DFT results

According to r2SCAN, Bi1 O9 P3 [P21/c, no. 14] (remark: without LO-TO splitting) has a top zone-centre optical mode of 1317 cm-1.

At the r2SCAN level, O6 Rh1 Sc1 Sr3 [R-3c, no. 167] (remark: without LO-TO splitting) shows a top zone-centre optical mode of 615 cm-1.

According to PBEsol+U, Ca2 Cu1 F2 O2 [I4/mmm, no. 139] (remark: without LO-TO splitting) has a top zone-centre optical mode of 602 cm-1.

At the r2SCAN level, C18 Mn13 Y10 [I-43m, no. 217] (remark: without LO-TO splitting) shows a top zone-centre optical mode of 1190 cm-1.

According to r2SCAN+U, CaLaFeTaO6 [Pc] (remark: without LO-TO splitting) has a top zone-centre optical mode of 765 cm-1.

At the r2SCAN level, Nd1 O9 Ta3 [P21/m, no. 11] (remark: has imaginary modes; without LO-TO splitting) shows a top zone-centre optical mode of 962 cm-1.

At the r2SCAN+rVV10 level, Ga2S3 [I41md] (remark: without LO-TO splitting) shows a top zone-centre optical mode of 411 cm-1. Measurements on Ga2S3 (Cc) find a highest zone-centre phonon of 411 cm⁻¹ (powder, infrared spectroscopy).

At the r2SCAN level, Na2 O5 Te2 [C2/c, no. 15] (remark: without LO-TO splitting) shows a top zone-centre optical mode of 793 cm-1.

According to r2SCAN, Cs4IrO4 [C2/m] (remark: without LO-TO splitting) has a top zone-centre optical mode of 695 cm-1.

At the r2SCAN+rVV10 level, ordered WTe1.5Se0.5 [Pm, no. 6] (remark: without LO-TO splitting) shows a top zone-centre optical mode of 281 cm-1.

At the r2SCAN level, Nd2 O2 S1 [P-3m1, no. 164] (remark: without LO-TO splitting) shows a top zone-centre optical mode of 428 cm-1.

At the r2SCAN level, Ba1 Mg1 O2 [P4/nmm, no. 129] (remark: without LO-TO splitting) shows a top zone-centre optical mode of 550 cm-1.

According to r2SCAN, Mg2 N3 Ta1 [Cmc21, no. 36] (remark: without LO-TO splitting) has a top zone-centre optical mode of 860 cm-1.

According to r2SCAN, G-phase Zr6Ni7Al16 (remark: has imaginary modes; without LO-TO splitting) has a top zone-centre optical mode of 398 cm-1.

According to r2SCAN+U, Cl1 Mo1 O5 P1 Rb1 [P4/nmm, no. 129] (remark: without LO-TO splitting) has a top zone-centre optical mode of 1139 cm-1.

According to r2SCAN, Ca3 In2 P4 [Pnnm, no. 58] (remark: without LO-TO splitting) has a top zone-centre optical mode of 336 cm-1.

At the r2SCAN level, LiPrO2 [P21/c] (remark: without LO-TO splitting) shows a top zone-centre optical mode of 580 cm-1.

At the r2SCAN level, La6UO12 [R-3] (remark: without LO-TO splitting) shows a top zone-centre optical mode of 691 cm-1.

At the r2SCAN level, Al10 O16 Zn1 [R3m, no. 160] (remark: without LO-TO splitting) shows a top zone-centre optical mode of 891 cm-1.

At the r2SCAN level, Bi1 F1 Mo1 O4 [C2/m, no. 12] (remark: without LO-TO splitting) shows a top zone-centre optical mode of 954 cm-1.

At the r2SCAN+rVV10 level, Cu2WTe4 [P-42m] (remark: without LO-TO splitting) shows a top zone-centre optical mode of 248 cm-1.

At the r2SCAN level, B1 Li3 N2 [P42/mnm, no. 136] (remark: without LO-TO splitting) shows a top zone-centre optical mode of 1724 cm-1.

At the r2SCAN+rVV10 level, Ca2LaAgSe4 [P2/m] (remark: without LO-TO splitting) shows a top zone-centre optical mode of 238 cm-1.

At the r2SCAN level, Ca2Ga2O5 [Ima2] (remark: without LO-TO splitting) shows a top zone-centre optical mode of 755 cm-1.

According to PBEsol+U, Ag3 F7 Ni1 [C2/m, no. 12] (remark: has imaginary modes; without LO-TO splitting) has a top zone-centre optical mode of 479 cm-1.

According to r2SCAN+U, B2 Co1 Cu2 O6 [P21/c, no. 14] (remark: without LO-TO splitting) has a top zone-centre optical mode of 1538 cm-1.

According to r2SCAN+U, Mn1 O6 Sr2 W1 [P21/c, no. 14] (remark: without LO-TO splitting) has a top zone-centre optical mode of 814 cm-1. When Mn1 O6 Sr2 W1 (P21/c) is measured, the highest zone-centre phonon is 830 cm⁻¹ (powder, Raman).

According to r2SCAN+rVV10, Br7 P1 [Pnma, no. 62] (remark: without LO-TO splitting) has a top zone-centre optical mode of 479 cm-1.

According to r2SCAN+rVV10, Ag1 In1 Mg1 Se3 [Cm, no. 8] (remark: without LO-TO splitting) has a top zone-centre optical mode of 301 cm-1.

At the r2SCAN+U level, Ca1 O3 V1 [C2/c, no. 15] (remark: has imaginary modes; without LO-TO splitting) shows a top zone-centre optical mode of 770 cm-1.

At the r2SCAN level, Sr3Al2Si2 [Immm] (remark: without LO-TO splitting) shows a top zone-centre optical mode of 400 cm-1.

At the r2SCAN level, Rh3 Te4 [C2/m, no. 12] (remark: without LO-TO splitting) shows a top zone-centre optical mode of 193 cm-1.